Calculated properties

When MgZn<sub>3</sub>O<sub>4</sub> (space group P3m1, #156) (ε_[1-100] = +1.6%, uniaxial) is calculated with rigid-ion Morse (force field), the volume is 12 Å³/atom.
We ran DFT-PBEsol on Sc2Y2AlN5 (space group R3m) and found that its volume is 12 Å³/atom.
When SrNbO<sub>3</sub> (space group Pm-3m, #221) (under an applied pressure of 20 GPa) is calculated with DFT-r2SCAN, the volume is 12 Å³/atom. As measured, SrNbO3 (Pnma) at ambient pressure has a volume of 13.07 Å³/atom (diffraction).
We ran PET-OMat-S (machine-learned potential) on rutile MoO<sub>2</sub> (at 5 GPa, starting from the rutile structure) and found that its volume is 12 Å³/atom. Measurements on MoO2 (P42/mnm) at ambient pressure find a volume of 11.02 Å³/atom (diffraction).
When Hf<sub>2</sub>PtNiSn<sub>2</sub> (space group R3m, #160) is calculated with MACE-MPA-0 (machine-learned potential), the volume is 20 Å³/atom.
We ran PBE+D3(BJ) on CdZnS<sub>2</sub> (space group P3m1, #156) (ε_[1-100] = -2.4%, uniaxial) and found that its volume is 22 Å³/atom.
We ran PET-OMat-S+D3(BJ) (machine-learned potential) on YGaAl<sub>2</sub>N<sub>4</sub> (space group P3m1, #156) (ε_[0001] = -3%, uniaxial) and found that its volume is 12 Å³/atom.
We ran MACE-MPA-0 (machine-learned potential) on CrTi<sub>2</sub>TaC<sub>4</sub> (space group Cmmm, #65) (ε_[001] = -2%, uniaxial) and found that its volume is 10 Å³/atom.
When WMo3Te8 (space group Pm) (+2% biaxial strain in the (001) plane) is calculated with PBE+rVV10L, the volume is 26 Å³/atom.
When Ba2CaMoO6 (space group Fm-3m) is calculated with DFT-PBE, the volume is 15 Å³/atom. Measurements on it find a volume of 14.71 Å³/atom (diffraction).
When Hf<sub>2</sub>CTa (space group Imm2, #44) is calculated with DFT-PBEsol, the volume is 16 Å³/atom.
We ran DFT-PBEsol on SiO<sub>2</sub> (space group Ama2, #40) (+1% biaxial strain parallel to (100)) and found that its volume is 16 Å³/atom. In experiments on unstrained SiO2 (P3221), the volume is 12.56 Å³/atom (298 K, diffraction).
When Sn<sub>3</sub>Pb<sub>3</sub>C<sub>4</sub>Ge<sub>2</sub> (space group P3m1, #156) is calculated with rev-vdW-DF2, the volume is 22 Å³/atom.
When Al<sub>2</sub>PAs (space group Cm, #8) (+1.6% biaxial strain parallel to (001)) is calculated with PET-OMat-S (machine-learned potential), the volume is 23 Å³/atom.
When SbSeS (space group C2/m, #12) (under an applied pressure of 1 GPa) is calculated with revPBE+D3(BJ), the volume is 23 Å³/atom.
When W4TiCN4 (space group P3m1) is calculated with SevenNet-l3i5 (machine-learned potential), the volume is 10 Å³/atom.
When Cd<sub>3</sub>Be<sub>3</sub>S<sub>4</sub>Se<sub>2</sub> (space group P3m1, #156) is calculated with DFT-PBE, the volume is 21 Å³/atom.
We ran PET-OMat-S (machine-learned potential) on VSnS<sub>4</sub> (space group Cmmm, #65) and found that its volume is 21 Å³/atom.
We ran DFT-r2SCAN on Sn<sub>2</sub>GeC (space group P-4m2, #115) and found that its volume is 22 Å³/atom.
We ran DFT (LDA) on MgCdNi<sub>4</sub>O<sub>8</sub> (space group F-43m, #216) and found that its volume is 10 Å³/atom.
When Na<sub>2</sub>HCl (space group R-3m, #166) (-2.4% biaxial strain parallel to (0001)) is calculated with DFT-r2SCAN, the volume is 18 Å³/atom.
When Cs2SiF6 (space group Fm-3m) (-1% uniaxial strain along [111]) is calculated with DFT (LDA), the volume is 18 Å³/atom. In experiments on unstrained Cs2SiF6 (Fm-3m), the volume is 19.52 Å³/atom (diffraction).
When Si<sub>2</sub>CGe (space group R3m, #160) (ε_[11-20] = -0.75%, uniaxial) is calculated with PET-OMat-S (machine-learned potential), the volume is 15 Å³/atom.
We ran SevenNet-0 (machine-learned potential) on CoPt<sub>2</sub>PdSi<sub>4</sub> (space group Pm, #6) and found that its volume is 14 Å³/atom.